Calculated properties

crystal; symmetry; system; expt.; theory; remark; electron affinity [eV]
CaSO4; F-43m; (110) surface, 9.0 Å film; -; PBE0@PBE; -; 1.8
AsP(112̄0) surface; #160; 5.4 Å thick layer; -; GGA-PBEsol; -; 4.7
Hf3ZrS4Se4; P3m1; sheet, 1 layer; -; LDA; -; 5.4
niobium pentoxide (Nb₂O₅); #59; (010) surface plane, 12.9 Å thick layer; Nb2O5 (phase not stated): electron affinity 4.25 eV; GGA-PBE; -; 4.7
wurtzite cadmium telluride(101̄0) surface; #186; 16.2 Å thick layer; CdTe (F-43m): electron affinity 4.28 eV (p-type); LDA; -; 4.6
BaSrBi₄O₈; -; 2D form; -; rSCAN; doubtful; 2.0
Sr₂H₃I(112̄0) surface; #164; 4.2 Å thick layer; -; GGA-PBE; -; 1.5
GaAlP2; R3m; (11-20) surface, 7.7 Å film; -; MS2; -; 4.3
CdZnS2; P3m1; (11-20) surface, 6.0 Å film; -; HSE06@PBE; -; 3.7
rock-salt LiCl; Fm-3m; (001) surface, 7.7 Å film; -; PBE+D3; -; 0.6
InGaTe₅(100) surface; #82; 11.9 Å thick layer; -; r²SCAN; -; 4.4
gallium nitride (GaN); -; (110)-oriented slab, film thickness ~8 Å; -; HSE06@PBE; -; 3.7
ScInSb₂Te₆; -; In_Sb[0] (site 1 of 2) in a sheet, 20-atom simulation cell; -; GGA-PBE; doubtful; 4.7
CsLiBr₂(100) surface; #129; 15.7 Å thick layer; -; HSE06@PBE; -; 1.5
Pb3Sn2SSe4; R3m; (11-20) surface, 4.2 Å film; -; HSE06; -; 3.2
tantalum pentoxide (Ta₂O₅); #65; (100) surface plane, 5.8 Å thick layer; Ta2O5 (phase not stated): electron affinity 3.3 eV; HSE06@PBE; -; 3.2
rhombohedral sodium niobate(112̄0) surface; #161; 8.2 Å thick layer; -; PBE0@PBE; -; 3.2
zinc-blende ZnS; F-43m; (110) surface, 9.5 Å film; electron affinity 3.8 eV ((110) face, photoemission ionisation energy minus band gap); GGA-PBEsol; -; 3.6
InAlN₂(112̄0) surface; #160; 6.6 Å thick layer; -; GGA-PBEsol; -; 4.3
wurtzite SiGe(112̄0) surface; #186; H-terminated 11.9 Å slab; -; GGA-PBEsol; -; 3.4
Sb₂STe₂; -; V_Sb[0] (6-fold site) in a sheet, 35-atom simulation cell; -; HSEsol; doubtful: the k-mesh, or the interpolation on it, may be too coarse; 5.9
HZO (HfZrO₄); #11; (010) surface plane, 7.1 Å thick layer; -; PBE0@PBE; -; 1.1
Si₅C₃; -; 2D form; -; LDA; -; 3.7
antimony telluride (Sb₂Te₃); #166; 2D form, 1L nanosheet; -; PBE+D3(BJ); -; 4.1
magnesium metasilicate (MgSiO₃); -; (100)-oriented slab, slab thickness of about 10 Å, surface indexed in the ordered cell; -; vdW-DF2; -; 3.6
Pb₂TeS(110) surface; #123; 6.3 Å thick layer; -; GGA-PBEsol; -; 3.6
InGaAs₂(112̄0) surface; #156; 10.4 Å thick layer; -; r2SCAN0; -; 3.5
open-framework silicon (Si24); #63; (001) surface plane, H-terminated 12.8 Å slab; -; GGA-PBE; -; 3.9
beta-Si3N4; P63/m; (0001) surface, 5.8 Å film; Si3N4 (amorphous): electron affinity 2 eV; HSE06@PBE; -; 3.3
Sn₃GeSe₄; #8; 2D form, 2-layer; -; r2SCAN+rVV10; doubtful; 3.7
InAlP₂(112̄0) surface; #156; 6.0 Å thick layer; -; HSE06; -; 4.2
ScIn₃Te₄(100) surface; #121; 4.1 Å thick layer; -; GGA-PBEsol; -; 4.3